First-principles data

At the r2SCAN0 level, BiMgCsBr6 [#149] shows a calculated smallest direct gap of 5.459 eV.

According to ωB97X, Ga4TeS3 [#156] (-2.25% biaxial strain in the (0001) plane) has a calculated smallest direct gap of 5.206 eV.

At the HISS level, Be4SO3 [#38] (-1% biaxial strain in the (001) plane) shows a calculated smallest direct gap of 4.861 eV.

According to r2SCAN0, ZnSn3O4 [#38] (-2% biaxial strain in the (001) plane) has a calculated smallest direct gap of 3.662 eV.

Experimentally, CdSe (P63mc) has a band gap of 1.74 eV (300 K). According to DD-r2SCANH, CdSe (cadmium(II) selenide) [#136] has a calculated smallest direct gap of 2.109 eV.

According to GW (G0W0 from HSE06), HfTlS2Cl [#11] (-1.5% uniaxial strain along [010]) has a calculated smallest direct gap of 2.697 eV.

According to HSE12+SOC, Ca5SrSe6 [#12] has a calculated smallest direct gap of 3.915 eV and a harmonic average of the effective mass of holes over crystal directions of 0.393 m_e.

In experiments on unstrained HfO2 (monoclinic, P21/c), the smallest direct gap is 5.61 eV (powder, 300 K, diffuse reflectance). According to hybrid DFT (HSE06), cotunnite HfO2 [Pnma] (-3% uniaxial strain along [010]) has a calculated smallest direct gap of 4.598 eV.